First-principles data

DFT (PBEsol) gives ZrMnIrGe [F-43m] (remark: doubtful) a mean electron effective mass of 1.48 electron masses.

r2SCAN+D3(BJ) predicts that TaWSSe<sub>3</sub> [#164] (pressurized to 8 GPa) has a lattice constant a of 3.261 Å, a lattice constant c of 24.02 Å, a density of 9.510 g/cm³ and a mean distance to the nearest neighbour of 2.490 Å.

DFT (PBEsol) predicts that Nb<sub>5</sub>Mo<sub>4</sub> intermetallic [#164] has a bulk modulus of 225 GPa.

SevenNet-l3i5 (machine-learned potential) predicts that MgLu2O4 [Cmce] has a formation energy of -3.20 eV per atom.

DFT (PBEsol) predicts that Y<sub>9</sub>Al<sub>3</sub>SO<sub>2</sub> [#164] (+1.5% strain along [0001], no Poisson relaxation) has a calculated band gap of 0.00 eV.

PET-MAD-S 1.6 (machine-learned potential) predicts that the calcium technetium fluoride CaTcF<sub>6</sub> [#148] (remark: without LO-TO splitting) has a highest zone-center phonon frequency of 630 cm⁻¹.

r2SCAN meta-GGA predicts that the titanium hafnium niobium oxide TiHf<sub>2</sub>NbO<sub>8</sub> [#8] (+1.2% uniaxial strain parallel to [001]) has a lattice constant a of 10.81 Å, a lattice constant b of 3.929 Å, a lattice constant c of 7.971 Å, a density of 6.592 g/cm³, a mean distance to the nearest neighbour of 2.013 Å and a shortest distance from Nb to its first shell of neighbours of 2.004 Å.

PET-MAD-S 1.6 (machine-learned potential) gives Zr<sub>4</sub>NbCN<sub>4</sub> [#160] a volume of 12.1 Å³ per atom.

r2SCAN meta-GGA gives monoclinic TaMoRu₂Ni₂Si₆ [Cm] (uniaxially strained by +1% along [001]) a longest distance from Ru to its first shell of neighbours of 2.538 Å and a mean transverse strain of -0.397 %.

DFT-LDA gives orthorhombic antiperovskite Sr<sub>3</sub>SiO (sheared by +2.25% between the [100] and [010] axes) a calculated smallest direct gap of 0.237 eV. Experimentally, unstrained Sr3SiO (Pnma) has a band gap of 0.84 eV (powder, diffuse reflectance).

HSE06 hybrid DFT predicts that the chromium arsenide CrAs<sub>2</sub> [#187] has a formation energy of 0.28 eV per atom.

HSEsol gives C<sub>14</sub>H<sub>16</sub>Sb<sub>2</sub>S<sub>6</sub> [#2] (pressurized to 4 GPa) a calculated band gap of 0.86 eV.

HSE06 hybrid DFT predicts that Hf<sub>3</sub>SnS<sub>5</sub>Te<sub>3</sub> [#156] has a calculated band gap of 0.00 eV.

r2SCAN+rVV10 predicts that L12 CoNi3 [Pm-3m] (remark: doubtful: it includes the strain energy of another functional's geometry) has a formation energy of 0.02 eV per atom.

DFT (PBEsol) gives AuAg<sub>8</sub> intermetallic [#139] (+1% equibiaxial strain in (001)) a density of states within about 0.2 eV of the Fermi level of 0.260 states/eV per atom, an energy relative to the unstrained cell of 0.908 meV/atom and a mean in-plane stress, positive in tension of 0.906 GPa.

MS-B86bl gives NaCl-type CdSe (sheared by +3.6% between the [110] and [001] axes) (remark: doubtful: the average over energy may be far from the value at the Fermi level itself, and can even change the other way) a density of states within about 0.2 eV of the Fermi level of 0.244 states/eV per atom.